Task: estimate the DFT-PBE result for ordered Mg₀.₅Zn₀.₅O in No. 156 (uniaxially strained by -1.5% along [11̄00]).
Answer: a 3.268 Å, cell parameter along the c axis 5.231 Å, crystallographic density D_x 4.133 g cm⁻³, nearest-neighbor distance averaged over all atoms 1.991 Å, min. Zn–1NN distance 2.005 Å and distance from zinc to the furthest atom in its first coordination sphere 2.007 Å

Q: What does DFT-PBE give for palladium ruthenium silicide (PdRuSi) in No. 189?
A: The electronic DOS in a window of about ±0.2 eV centered on the Fermi energy is 0.963 states/eV per atom, the spin polarization P close to the Fermi level is -3.47 % and the maximum site-projected spin moment is 0.077 Bohr magnetons.

Task: estimate the DFT-PBE result for NaFeO2 in C2/m (+1% biaxial strain in the (100) plane).
Answer: a 5.348 Å, unit-cell parameter b 3.043 Å, cell parameter along the c axis 5.721 Å, crystallographic density D_x 4.183 g cm⁻³, nearest-neighbor distance averaged over all atoms 2.139 Å and min. Na–1NN distance 2.395 Å
When unstrained NaFeO2 (phase not stated) is measured, the density is 4.05 g/cm³.

Task: estimate the DFT-HSE06 result for Nb₄CrCN₄ in No. 160.
Answer: maximum site-projected spin moment 2.422 Bohr magnetons

Q: What does PET-OMat-S (machine-learned potential) give for the Mo-Ru compound MoRu₉ in No. 187 ((0001) biaxial strain, ε = -0.5%)?
A: The strain energy E_s is 1.307 meV per atom and the half-trace of the in-plane stress tensor (compression negative) is -3.054 GPa.

Q: What does DFT-PBEsol give for TaSbO₅ in No. 10 ((001) biaxial strain, ε = +2.4%)?
A: The a is 6.408 Å, the unit-cell parameter b is 3.868 Å, the cell parameter along the c axis is 7.195 Å, the crystallographic density D_x is 7.139 g cm⁻³, the nearest-neighbor distance averaged over all atoms is 1.965 Å and the min. Sb–1NN distance is 1.950 Å.

Task: estimate the PET-OMat-S (machine-learned potential) result for Al4PAs2Sb in Pmm2.
Answer: atomic volume 24.4 Å3/atom

Q: What does DFT-PBEsol give for rocksalt SrTe in No. 225 ((111) biaxial strain, ε = -3.6%)?
A: The atomic volume is 34.6 Å3/atom.

Q: What does PET-OMAD-S (machine-learned potential) give for Hg₂ZnS₂Se in No. 156?
A: The shear modulus (VRH average) is 18.27 GPa, the Young's modulus (Voigt–Reuss–Hill average) is 49.63 GPa, the elastic constant C11 is 81.71 GPa, the elastic constant C12 is 41.87 GPa, the elastic constant C13 is 43.44 GPa and the elastic constant C33 is 109.0 GPa.

Task: estimate the DFT-PBEsol result for PbSiGe₂ in No. 156 ((0001) biaxial strain, ε = +2%) (remark: doubtful).
Answer: strain energy E_s 7.133 meV per atom

Q: What does PBE+D3(BJ) give for AlB₃N₃P in No. 25?
A: The atomic volume is 11.5 Å3/atom.

Q: What does SevenNet-l3i5 (machine-learned potential) give for the Ru-Ir-Cu-Pt compound RuIrCuPt in No. 99?
A: The bulk modulus is 190 GPa.

Q: What does Stillinger-Weber (force field) give for ordered Zn₀.₅Cd₀.₅Se in No. 156 ((0001) biaxial strain, ε = +2.4%)?
A: The strain energy E_s is 11.14 meV per atom and the half-trace of the in-plane stress tensor (compression negative) is 2.920 GPa.

Q: What does DFT-r2SCAN give for titanium tungsten nitride (TiWN₂) in No. 187 (P6̄m2 ordering, 8% unlike pairs)?
A: The a is 2.878 Å, the cell parameter along the c axis is 16.72 Å, the crystallographic density D_x is 10.79 g cm⁻³ and the nearest-neighbor distance averaged over all atoms is 2.145 Å.

Task: estimate the PET-OMat-S (machine-learned potential) result for Y2In3BAs6 in Cm.
Answer: heat of formation -0.33 eV per atom

Q: What does DFT-PBEsol give for ordered Hf₀.₅Zr₀.₅NbSe₄ in No. 25 (7.5 GPa)?
A: The atomic volume is 20.2 Å3/atom.

Q: What does DFT-PBEsol give for zinc phosphide (Zn₃P₂) in No. 224 (keeping the Zn₃As₂ lattice) (remark: doubtful)?
A: The electronic DOS in a window of about ±0.2 eV centered on the Fermi energy is 0.157 states/eV per atom.

Task: estimate the rSCAN result for LuPtSn in P-62m (on the lattice of LaPtSn).
Answer: computed energy band gap 0.00 eV

Task: estimate the PET-OMat-S (machine-learned potential) result for magnesium tin oxide (Mg₂SnO₄) in No. 55.
Answer: shear modulus (VRH average) 65.42 GPa, Young's modulus (Voigt–Reuss–Hill average) 167.7 GPa, energy per atom referenced to the Imma structure 40.69 meV per atom, Poisson's ratio (Voigt–Reuss–Hill average) 0.282, v_L (polycrystal) 6.729 km/s and polycrystalline transverse sound velocity 3.709 km/s
Experimentally, Mg2SnO4 (spinel, Fd-3m) has a longitudinal speed of sound of 6.83 km/s (polycrystal) and a transverse speed of sound of 3.91 km/s (polycrystal).

Q: What does WC give for rammelsbergite (NiAs₂) in No. 58 ((001) biaxial strain, ε = -1.6%)?
A: The atomic volume is 16.1 Å3/atom.
Measurements on unstrained NiAs2 (Pnnm) find a volume of 16.29 Å³/atom (diffraction).

Task: estimate the rVV10 result for ordered GaTe₀.₅Se₀.₅ in No. 187.
Answer: atomic volume 28.5 Å3/atom

Task: estimate the DFT-PBEsol result for platinum nickel germanide (PtNi₃Ge₄) in No. 146.
Answer: crystallographic density D_x 10.14 g cm⁻³, nearest-neighbor distance averaged over all atoms 2.469 Å, a 6.929 Å and mean Ge-site bond distance (CN = 13) 2.761 Å

Task: estimate the DFT-PBE result for AlGa3Sb4 in P3m1 (at 4 GPa) (remark: doubtful: the gap is so narrow that the bands may be inverted).
Answer: average electron effective mass 0.05 m0

Q: What does PET-OMat-S (machine-learned potential) give for ordered Sc₀.₆In₀.₂Ga₀.₂N in No. 8 ((001) biaxial strain, ε = +1.2%)?
A: The strain energy E_s is 3.279 meV per atom and the half-trace of the in-plane stress tensor (compression negative) is 3.688 GPa.